## Al2B3P5 (space group Cm), (010) surface, 5.1 Å film
HSE06@PBE results
computed bandgap: 0.7 eV

## ordered Cd0.5Hg0.25Zn0.25S (space group P3m1, trigonal), As_S (next to 3 Cd and 1 Hg), doped with 6.25% arsenic
PBEsol results
remark: doubtful: the moment doesn't fit the electron count, so bands are partly filled on this k-mesh
total spin moment per cell: 0.558 μB
largest local magnetic moment (spin contribution): 0.127 μB

## ST12 carbon
GFN1-xTB (tight binding) results
atomic volume: 5 Å³/atom
lab value: C (Fd-3m): volume 5.67 Å³/atom (293 K, diffraction)

## NiCu2, (111)-oriented film, approximately 13 Å thick, with Pt on the outermost Cu sites
RPBE results
computed bandgap: 0.0 eV

## Li2MnCoAs2 (space group P-4m2, tetragonal), (001) slab, t_film = 18.7 Å
PBE results
remark: doubtful
surface energy: 0.3 J/m^2

## chalcopyrite LGSe, (110) slab, t_film = 10.4 Å
MACE-MPA-0 (machine-learned potential) results
surface energy: 0.4 J/m^2

## ordered InP0.5Sb0.5, (11-20)-oriented film, ~9 Å thick ({110} of the parent cubic lattice), outermost Sb replaced by As
HSE06 results
ionization potential: 5.4 eV

## MgHgZnTe3 (space group P3m1, trigonal), (11-20) slab, t_film = 9.0 Å
PET-OMat-S (machine-learned potential) results
surface energy: 0.2 J/m^2

## CdZnSnO4 (space group Pmma, orthorhombic)
MACE-MPA-0+D3(BJ) (machine-learned potential) results
atomic volume: 13 Å³/atom

## B1 yttrium bismuthide, (001) slab, t_film = 15.8 Å
PBE results
surface energy: 0.5 J/m^2

## zinc-blende cadmium sulphide, (110) slab, t_film = 4.2 Å
PBEsol results
mean nearest-neighbour (NN) spacing: 2.448 angstrom
slab thickness d between the centres of the outermost atoms: 2.436 angstrom
minimum interatomic distance: 2.448 angstrom

## ordered Ga0.5Al0.5As0.5Sb0.5 (space group P3m1, trigonal), (11-20) slab, t_film = 4.2 Å
PBE results
ionization potential: 5.4 eV

## PtCu3 (space group P2/m, monoclinic), (100) slab, t_film = 8.4 Å
LDA results
electronic DOS in a window of about ±0.2 eV centered on the Fermi energy: 0.495 states/eV per atom

## NiPt (space group P-6m2), (11-20) surface, 9.4 Å film
PBEsol results
surface energy: 2.2 J/m^2

## TaW3S4Se4 (space group P3m1), neutral O interstitial, 36-atom cell
PBE+D3(BJ) results
electronic DOS in a window of about ±0.4 eV centered on the Fermi energy: 0.196 states/eV per atom

## TaNb2N3 (space group R32, rhombohedral), (10-10) slab, t_film = 8.9 Å
PBE results
work function: 4.2 eV

## zinc iodide (ZnI2) (space group P42/nmc, tetragonal), atomically thin sheet, 1 monolayer
SCAN results
ionization potential: 6.3 eV

## europium iron arsenide (EuFe2As2) (space group I4/mmm, tetragonal), (101) slab, t_film = 7.4 Å
PBEsol results
mean nearest-neighbour (NN) spacing: 2.411 angstrom
slab thickness d between the centres of the outermost atoms: 6.526 angstrom
minimum interatomic distance: 2.260 angstrom

## wurtzite AlN (space group P63mc), (10-10) surface, 8.1 Å film
PBE results
ionization potential: 5.6 eV
lab value: AlN (P63mc): ionisation energy 9.5 eV (air-exposed epitaxial film, unchanged after sputter and anneal, synchrotron ARUPS)

## ordered Ge0.4Si0.6 (space group C2/m, monoclinic)
PBEsol results
computed largest spacing between adjacent energy levels near the Fermi level: 0.415 eV
computed occupied-unoccupied gap: 0.415 eV

## NaSnS2 (space group R-3m, rhombohedral), (11-20) slab, t_film = 7.7 Å
PBEsol results
surface energy: 0.2 J/m^2

## CdI2-type magnesium bromide, atomically thin sheet, thickness of 4 layers
PBE results
conduction band minimum below the vacuum level: 2.7 eV

## AuCuSn2 (space group P-3m1, trigonal)
PET-MAD-S 1.6 (machine-learned potential) results
B0: 83 GPa

## VSn2S3Se3 (space group Cm, monoclinic), atomically thin sheet, thickness of 2 layers
LDA results
electronic DOS in a window of about ±0.2 eV centered on the Fermi energy: 0.350 states/eV per atom
largest local magnetic moment (spin contribution): 0.000 μB

## In2SeS (space group P-3m1), sheet, 1 layer
PBE+D3 results
remark: doubtful
ionization potential: 6.3 eV

## HfZrTiSe6 (space group P3m1, trigonal), Nb_Hf, 1 in every 4 substituted
PBE+D3(BJ) results
electronic DOS in a window of about ±0.4 eV centered on the Fermi energy: 0.278 states/eV per atom

## ordered Ti0.5Zr0.5C (space group P4/mmm, tetragonal), (110) slab, t_film = 11.4 Å
PET-OMAD-S (machine-learned potential) results
surface energy: 1.7 J/m^2

## In3NP2 (space group P3m1, trigonal), (11-20) slab, t_film = 7.9 Å
LDA results
conduction band minimum below the vacuum level: 4.7 eV

## rock-salt lead telluride (space group Fm-3m, cubic), V_Pb^{×}, 32-atom supercell, Te-rich conditions
PBE results
remark: doubtful: it includes the strain energy of another functional's geometry
energy of formation: 1.0 eV

## fluorite-type strontium chloride, (111) slab, t_film = 4.0 Å
PBEsol results
ionization potential: 7.2 eV

## V3ReS8, atomically thin sheet
rev-vdW-DF2 results
conduction band minimum below the vacuum level: 6.0 eV

## ordered Sn0.25Si0.75C (space group P3m1, trigonal), N_C (site 1 of 4), at a (0001) biaxial strain of -1.5% (ordered structure's axes), site fraction 1/16
r²SCAN results
computed largest spacing between adjacent energy levels near the Fermi level: 0.681 eV
computed occupied-unoccupied gap: 0.000 eV